{"formula": "ZrPtS2Se2", "sg": "Pm", "xc": "HSE06@PBE", "theoretical minimum direct energy gap [eV]": 1.308}
{"formula": "ordered Mg0.5Cd0.5Te (11-20)", "sg": "P3m1", "case": "t_film = 4.5 Å", "xc": "LDA", "theoretical minimum direct energy gap [eV]": 2.554}
{"formula": "gamma-HAlO2", "sg": "Cmc2_1", "case": "isolated sheet, 3 ML", "xc": "r²SCAN+rVV10", "theoretical minimum direct energy gap [eV]": 5.210}
{"formula": "Bi2OS2", "sg": "P4/nmm", "xc": "optB86b-vdW", "remark": "doubtful: the k-points may have missed a band edge, or a crossing of bands", "theoretical minimum direct energy gap [eV]": 0.982, "expt.": "optical gap = 0.99 eV (from a Tauc plot that assumes a direct transition, at an unstated temperature, by diffuse reflectance, on a powder)"}
{"formula": "ordered ZnS0.8Te0.2 (100)", "sg": "I-4m2", "case": "t_film = 7.8 Å", "xc": "HSE06", "theoretical minimum direct energy gap [eV]": 2.413}
{"formula": "SnSiO4", "sg": "P-421m", "xc": "HSE06@PBE", "theoretical minimum direct energy gap [eV]": 3.584}
{"formula": "AlGaO3", "sg": "R3c", "case": "(11-20) surface, 4.9 Å film", "xc": "PBEsol+D3(BJ)", "theoretical minimum direct energy gap [eV]": 2.025, "expt.": "AlGaO3 (alloy, R-3c): band gap = 6.45 eV (film, XPS energy-loss onset)"}
{"formula": "ordered Sn0.5Ge0.5O2", "sg": "I4_1md", "xc": "HSE06@PBE", "theoretical minimum direct energy gap [eV]": 2.454}
{"formula": "monoclinic As2Te3", "case": "isolated sheet, 1-layer", "xc": "r²SCAN", "theoretical minimum direct energy gap [eV]": 0.933, "expt.": "bulk As2Te3 (C2/m): band gap = 1.0 eV (298 K)"}
{"formula": "rocksalt SnTe (110)", "sg": "Fm-3m", "case": "t_film = 4.5 Å", "xc": "MS2", "theoretical minimum direct energy gap [eV]": 0.752, "expt.": "bulk SnTe (NaCl type, Fm-3m): band gap = 0.3 eV"}
{"formula": "BiSbTe3", "sg": "R3m", "case": "isolated sheet, 1-layer", "xc": "PBE+rVV10L", "theoretical minimum direct energy gap [eV]": 1.035}
{"formula": "monoclinic HfO2 (010)", "sg": "P2_1/c", "case": "t_film = 7.8 Å", "xc": "HSE06@PBE", "theoretical minimum direct energy gap [eV]": 3.362, "expt.": "bulk HfO2 (monoclinic, P21/c): smallest direct gap = 5.61 eV (powder, 300 K, diffuse reflectance)"}
{"formula": "Ge-III (001)", "case": "H-terminated 5.4 Å slab", "xc": "HSE06", "theoretical minimum direct energy gap [eV]": 2.648}
{"formula": "InAlO3", "sg": "R3c", "xc": "PBE", "theoretical minimum direct energy gap [eV]": 2.308}
{"formula": "wurtzite AlN", "sg": "P63mc", "case": "(10-10) surface, 5.4 Å film", "xc": "HSE06@PBE", "theoretical minimum direct energy gap [eV]": 3.922, "expt.": "bulk AlN (P63mc): band gap = 6.02 eV"}
{"formula": "Sn3Se4S2", "sg": "P-1", "case": "isolated sheet, 2 ML", "xc": "HSE06@PBE", "theoretical minimum direct energy gap [eV]": 1.798}
{"formula": "In2GaN3", "sg": "Cmc21", "case": "(100) surface, 5.2 Å film", "xc": "HSE06@PBE", "theoretical minimum direct energy gap [eV]": 1.101}
{"formula": "cadmium zinc telluride Cd2ZnTe3", "sg": "P3m1", "case": "(11-20) facet, t_film = 6.8 Å", "xc": "HSE06@PBE", "theoretical minimum direct energy gap [eV]": 2.200}
{"formula": "norsethite BaMgC2O6 (11-20)", "sg": "R-3m", "case": "t_film = 10.1 Å", "xc": "PBEsol", "theoretical minimum direct energy gap [eV]": 3.837}
{"formula": "2H-WS2", "sg": "P63/mmc", "xc": "HSE06@PBE", "theoretical minimum direct energy gap [eV]": 2.326, "expt.": "smallest direct gap = 1.97 eV (spectroscopic ellipsometry)"}
{"formula": "ThSiO4", "sg": "I41/amd", "case": "(110) surface, 10.1 Å film", "xc": "HSE06", "theoretical minimum direct energy gap [eV]": 5.811}
{"formula": "ordered Cd0.5Zn0.5Br2", "sg": "C2/m", "case": "isolated sheet, 1-layer", "xc": "GLLB-SC", "theoretical minimum direct energy gap [eV]": 5.502}
{"formula": "InGaAlAs3", "sg": "Imm2", "case": "(010) surface, 8.2 Å film", "xc": "PBE0@PBE", "theoretical minimum direct energy gap [eV]": 2.516}
{"formula": "lead bromide PbBr2", "sg": "R-3m", "case": "isolated sheet, 1-layer", "xc": "GLLB-SC", "theoretical minimum direct energy gap [eV]": 5.348, "expt.": "bulk PbBr2 (Pnma): optical gap = 3.93 eV (8 K, two-photon excitation spectroscopy)"}
{"formula": "HfSiO4", "sg": "I4_1/amd", "xc": "r²SCAN+rVV10", "theoretical minimum direct energy gap [eV]": 6.358}
{"formula": "ordered Cd0.5Zn0.5Sb2 (110)", "sg": "F222", "case": "t_film = 9.2 Å", "xc": "PBE", "theoretical minimum direct energy gap [eV]": 0.379}
{"formula": "scandium aluminum oxide ScAlO3", "sg": "R3c", "xc": "PBE", "theoretical minimum direct energy gap [eV]": 4.833}
{"formula": "Y2Si3N4O3", "sg": "P-421m", "case": "(100) surface, 7.6 Å film", "xc": "PBEsol", "theoretical minimum direct energy gap [eV]": 1.430}
{"formula": "ordered Sb2Se1.5Te1.5", "sg": "C2/m", "xc": "PBE0@PBE", "remark": "doubtful: the gap is so narrow that the bands may be crossed or inverted", "theoretical minimum direct energy gap [eV]": 0.095}
{"formula": "indium chloride InCl", "sg": "Cmcm", "case": "(100) facet, t_film = 6.4 Å", "xc": "HSE06@PBE", "theoretical minimum direct energy gap [eV]": 2.595}
{"formula": "MoSeTe", "sg": "P-3m1", "case": "isolated sheet, 1-layer", "xc": "GLLB-SC", "theoretical minimum direct energy gap [eV]": 1.952}
{"formula": "Al2O3", "sg": "R-3", "xc": "HSE06@PBE", "theoretical minimum direct energy gap [eV]": 7.636, "expt.": "Al2O3 (α, R-3c): band gap = 8.8 eV (direct)"}